Simulation summary

We ran GGA-PBE on Pb$_4$P [No. 139] and found that its density ρ is 9.852 g/cm³, its average nearest-neighbor distance is 3.201 Å, its lattice parameter along the a axis is 3.645 Å, its c is 21.82 Å and its mean distance between the phosphorus site and the 8 closest atoms is 3.057 Å.
When ScGaAl2N4 [Pm] (-1.6% biaxial strain in the (001) plane) is calculated with GGA-PBE, the volume is 12 Å³/atom.
We ran GGA-PBE on gray antimony (Sb) (+1.2% (0001) biaxial strain) and found that its E(ε) − E(0) is 2.606 meV atom⁻¹ and its half-trace of the in-plane stress tensor (compression negative) is 1.071 GPa.
When wurtzite indium(III) nitride [No. 186] (+2.4% (0001) biaxial strain) is calculated with GFN1-xTB (tight binding), the volume is 18 Å³/atom. When unstrained InN (P63mc) is measured, the volume is 15.39 Å³/atom (diffraction).
We ran HSE06+D3(BJ) on tin carbide (SnC) [No. 160] and found that its calculated direct band gap is 1.505 eV.
We ran PBE+U+D3(BJ) on Cu$_2$InAlO$_4$ [No. 164] and found that its G$_{Hill}$ is 41.46 GPa, its modulus of elasticity (Hill average) is 113.1 GPa, its C$_{11}$ is 193.6 GPa, its C$_{12}$ is 81.27 GPa and its C$_{13}$ is 87.99 GPa.
We ran LDA on TaW2Mo2 [C2/m] and found that its near-Fermi-level density of states (DOS, window half-width ≈ 0.2 eV) is 0.449 states/eV per atom.
We ran PET-OMAD-S (machine-learned potential) on Sn4C3Ge [P-4m2] and found that its formation energy is 0.7 eV atom⁻¹.